Relaxed structures from a DFT study of interstitial C in ZrO2 (Pca21)

They can include metastable forms and reference structures, such as a clean host or a free molecule. Learned potentials proposed many of the starting structures, and made any amorphous part.

A periodic cell (CO64Zr32, charge +3, atomic moments summing to 0.7 μB), relaxed in r2SCAN with forces of up to 0.23 eV/Å left:
97
Lattice="10.5722 0 0 5.2861 -10.1442 0 5.2861 0 -10.1948" pbc="T T T"
Zr 10.802 -4 -10.186
Zr 15.928 -3.935 -10.175
Zr 13.394 -1.182 -10.185
Zr 8.07 -0.859 -10.01
O 17.277 -5.207 -8.959
O 19.918 -9.952 -8.92
O 14.638 -9.835 -8.889
O 11.993 -5.227 -8.936
O 9.347 -4.851 -8.935
O 14.626 -4.86 -8.942
O 11.987 -0.165 -8.935
O 6.648 -0.069 -8.833
O 6.017 -2.809 -8.481
O 11.271 -7.878 -8.386
O 16.577 -7.912 -8.401
O 8.639 -7.234 -8.4
O 11.278 -2.844 -8.424
O 13.931 -2.171 -8.355
O 8.638 -2.106 -8.39
O 13.896 -7.185 -8.313
Zr 18.327 -8.92 -7.685
Zr 15.713 -6.232 -7.67
Zr 7.762 -3.839 -7.685
Zr 10.409 -1.163 -7.66
Zr 13.021 -8.856 -7.569
Zr 10.391 -6.227 -7.639
Zr 13.035 -3.849 -7.641
Zr 5.12 -1.16 -7.624
O 9.121 -9.911 -6.393
O 14.426 -9.932 -6.362
O 6.509 -5.227 -6.407
O 11.783 -5.211 -6.403
O 9.119 -4.853 -6.384
O 14.454 -4.847 -6.418
O 11.79 -0.17 -6.381
O 6.467 -0.15 -6.331
O 7.175 -2.829 -5.895
O 9.86 -2.179 -5.856
O 7.195 -7.94 -5.844
O 12.454 -7.929 -5.787
O 15.139 -7.252 -5.843
O 9.839 -7.231 -5.825
O 12.493 -2.872 -5.788
O 4.516 -2.156 -5.772
Zr 13.395 -6.239 -5.201
Zr 13.31 -1.099 -5.211
Zr 10.688 -8.925 -5.086
Zr 16.01 -8.939 -5.096
Zr 8.056 -6.235 -5.131
Zr 5.449 -3.861 -5.146
Zr 10.675 -3.888 -5.121
Zr 8.106 -1.167 -5.13
O 9.342 -10.09 -3.851
O 11.865 -5.441 -3.914
O 14.561 -4.855 -3.892
O 14.664 -9.959 -3.817
O 6.658 -5.237 -3.845
O 9.298 -4.895 -3.829
O 12.012 -0.236 -3.81
O 6.771 -0.148 -3.833
O 5.991 -7.975 -3.262
O 8.613 -7.313 -3.309
O 13.906 -7.215 -3.313
O 11.335 -2.955 -3.27
O 5.982 -2.834 -3.317
O 8.668 -2.212 -3.313
O 11.222 -8.045 -3.193
O 3.375 -2.296 -2.793
Zr 12.921 -4.224 -2.689
Zr 13.112 -8.918 -2.557
Zr 5.118 -6.253 -2.598
Zr 10.318 -6.317 -2.572
Zr 7.754 -3.887 -2.575
Zr 10.411 -1.205 -2.562
Zr 5.33 -1.054 -2.623
Zr 7.759 -8.996 -2.537
C 3.264 -2.276 -1.462
O 14.447 -9.978 -1.277
O 9.251 -9.893 -1.275
O 6.517 -5.306 -1.289
O 11.766 -5.248 -1.304
O 3.865 -4.899 -1.321
O 9.105 -4.889 -1.283
O 6.564 -0.184 -1.267
O 1.214 -0.193 -1.237
O 4.577 -7.251 -0.77
O 2.226 -2.873 -0.847
O 7.149 -2.851 -0.761
O 4.459 -2.238 -0.792
O 7.248 -8.01 -0.696
O 12.531 -7.933 -0.736
O 9.861 -7.215 -0.69
O 9.894 -2.221 -0.746
Zr 5.404 -8.925 -0.003
Zr 10.782 -8.91 -0.03
Zr 8.074 -6.284 -0.002
Zr 13.392 -6.245 0.001
